How well do first-principles methods describe RbCoF3 (Pm-3m)?

Static dielectric constant
- calculated, DFT-PBE: 8.39
- calculated, PBE+D3: 7.89
- calculated, PBE+U: 7.73
- calculated, r²SCAN, with PBEsol+U's ε∞: 6.53
- calculated, RPBE: 10.2
- calculated, DFT-PBEsol: 7.84
- calculated, r²SCAN+U, with HSE06's ε∞: 6.18
- calculated, r²SCAN+D3, with PBEsol+U's ε∞: 6.39
- calculated, r²SCAN+U and HSE06: 6.19
- calculated, BLYP: 8.79
- calculated, r²SCAN+rVV10, with PBEsol+U's ε∞: 6.29
- calculated, revPBE: 9.66
- calculated, r²SCAN+D4, with PBEsol+U's ε∞: 6.45
- experiment: 6.14 (capacitance at 100 kHz)

Poisson's ratio
- calculated, r²SCAN+U: 0.28
- experiment: 0.287 (cubic perovskite, 295 K, Hill average of single-crystal elastic constants, ultrasonic pulse)

Highest zone-center phonon (calculated without LO-TO splitting)
- calculated, r²SCAN+rVV10: 403 cm⁻¹
- calculated, AM05: 356 cm⁻¹
- calculated, PBE+U: 336 cm⁻¹
- calculated, DFT-r2SCAN: 384 cm⁻¹
- calculated, vdW-DF2: 339 cm⁻¹
- calculated, optB86b-vdW: 369 cm⁻¹
- calculated, revPBE: 289 cm⁻¹
- calculated, rVV10: 374 cm⁻¹
- calculated, DFT-PBE: 326 cm⁻¹
- calculated, r²SCAN+U, harmonic: 393 cm⁻¹
- calculated, rev-vdW-DF2: 365 cm⁻¹
- calculated, DFT (LDA): 429 cm⁻¹
- calculated, DFT-PBEsol: 371 cm⁻¹
- calculated, r²SCAN+D4: 391 cm⁻¹
- experiment: 372.6 cm⁻¹ (infrared reflectivity fit)

Density
- calculated, DFT-PBEsol: 4.936 g/cm³
- calculated, r²SCAN+U: 4.77 g/cm³
- experiment: 4.757 g/cm³ (perovskite (cubic), 295 K, X-ray)
- experiment: 4.76 g/cm³ (perovskite)

Debye temperature
- calculated, r²SCAN+U: 405 K
- experiment: 397.3 K (perovskite (cubic), 295 K, from elastic constants, from room-temperature elastic constants, Hill average)
- experiment: 397 K (295 K, from elastic constants, VRH average of room-temperature elastic constants of Rousseau et al.)

Bulk modulus
- calculated, PET-OMat-S (machine-learned potential): 67.75 GPa
- calculated, DFT-PBEsol: 82.68 GPa
- calculated, r²SCAN+U: 81.2 GPa
- experiment: 80.1 GPa (adiabatic)
- experiment: 80 GPa (from the measured elastic constants of Rousseau et al. 1974)
- experiment: 80.13 GPa (perovskite (cubic), 295 K, adiabatic, ultrasonic pulse)

Néel temperature
- calculated, r²SCAN+U: 118 K
- calculated, r²SCAN linear response, Monte Carlo: 188 K
- experiment: 100 K (approximate)

Electronic dielectric constant
- calculated, BLYP: 3.04
- calculated, PBE+D3: 3.13
- calculated, RPBE: 2.89
- calculated, r²SCAN+U with independent particles and r²SCAN+U's gap, on the r²SCAN+U structure: 2.48
- calculated, revPBE: 2.93
- calculated, DFT-HSE06: 2.37
- calculated, DFT-PBE: 3.09
- calculated, r²SCAN+U shifted to the HSE06 gap: 2.37
- calculated, PBE+U: 2.56
- calculated, r²SCAN+U with independent particles and HSE06's gap, on the r²SCAN+U structure: 2.37
- calculated, r²SCAN+U and HSE06: 2.37
- calculated, r²SCAN+U with independent particles and G0W0's gap, on the r²SCAN+U structure: 2.31
- calculated, DFT-PBEsol: 3.43
- experiment: 2.18 (infrared reflectivity fit)

Curie-Weiss temperature
- calculated, r²SCAN linear response: -259 K
- calculated, r²SCAN+U: -179 K
- experiment: -180 K

Shear modulus
- calculated, r²SCAN+U: 41.4 GPa
- calculated, DFT-PBEsol: 36.51 GPa
- calculated, PET-OMat-S (machine-learned potential): 33.63 GPa
- experiment: 39.68 GPa (perovskite (cubic), 295 K, Hill average from single-crystal constants, ultrasonic pulse)